Simulation summary

| Formula | Space group | System | measured | Method | Result |
|---|---|---|---|---|---|
| Ba₃Pt₂TiO₉ | P6₃/mmc | - | - | r²SCAN | net magnetic moment 0.00 μB/atom |
| LaAlN₂ | I4̄2d | - | - | r2SCAN+D4 | volume 14.0 Å³/atom |
| Ta₃Se₂ | I4/mmm | - | - | r²SCAN | formation energy -0.58 eV/atom |
| TiS₂ | C2/m | - | TiS2 (α, P-3m1): formation enthalpy -97.3 kcal/mol (298 K) | r2SCAN+rVV10 | formation energy -1.48 eV/atom |
| elpasolite Rb₂NaGaF₆ | - | (111) surface | - | r²SCAN | surface energy 0.52 J/m2 |
| CeBiHf₆Si₈O₃₂ | Cm | - | - | r²SCAN | shear modulus 97 GPa; Young's modulus 253 GPa |
| K4LiFeSi2O8 | Pca21 | - | - | HSE06 | calculated band gap 3.90 eV |
| NaPd3 | P63/mmc | - | - | r²SCAN | volume 15.7 Å³/atom |
| MoO₃ | P2₁2₁2 | - | MoO3 (orthorhombic, Pnma): formation enthalpy -745 kJ/mol (298 K) | r²SCAN | formation energy -2.06 eV/atom |
| CdZnSeS | P222 | - | - | r²SCAN | density 5.02 g/cm³; energy above competing phases 45 meV/atom; cohesive energy 2.83 eV/atom |
| 1T-HfS2 | P-3m1 | - | band gap 2.01 eV (CdI2-type layered hexagonal, single crystal, 300 K, optical absorption) | an optimally tuned hybrid with spin-orbit coupling | calculated band gap 2.23 eV |
| Cu₂ZnSiTe₄ | Pc | (230) surface | - | r²SCAN | surface energy 0.34 J/m2 |